Calculated properties

Compound; Symmetry; experimental value; Functional; Result
ReFe3Si2; No. 164; -; r²SCAN; E_f -0.18 eV/atom
KCa(OH)3; No. 161; -; r2SCAN+rVV10; volume per atom 12.1 Å³/atom
RuVO5; No. 9; -; r2SCAN+U; theoretical minimum vertical gap between the valence and conduction bands 0.63 eV
Ba2ZrN2; P-3m1; -; vdW-DF-cx; E_f -1.05 eV/atom
LuAuSn; F-43m; -; r²SCAN; "shear modulus μ 50 GPa; Young's modulus 127 GPa"
BaBi4O6Br2; No. 139; -; r2SCAN+rVV10; E_f -1.54 eV/atom
NbFeSi; No. 62; -; r²SCAN; E_f -0.56 eV/atom
ZrTiZn4; No. 216; -; r²SCAN; "density 7.07 g cm⁻³; energy relative to the most stable decomposition products -5 meV per atom; E_coh per atom 3.05 eV/atom; DOS at EF 0.37 per eV per atom"
Rb2CuTaS4; No. 70; volume = 28.19 Å³/atom (diffraction); r2SCAN+rVV10; volume per atom 27.5 Å³/atom
ZrBe2; No. 131; -; r²SCAN; volume per atom 13.7 Å³/atom
K2CO3; No. 59; K2CO3 (P21/c): volume = 15.66 Å³/atom (diffraction); r²SCAN; volume per atom 17.5 Å³/atom
TlNbTe2; P-3m1; -; r²SCAN; "density 8.11 g cm⁻³; energy relative to the most stable decomposition products 94 meV per atom; E_coh per atom 3.65 eV/atom; DOS at EF 0.29 per eV per atom"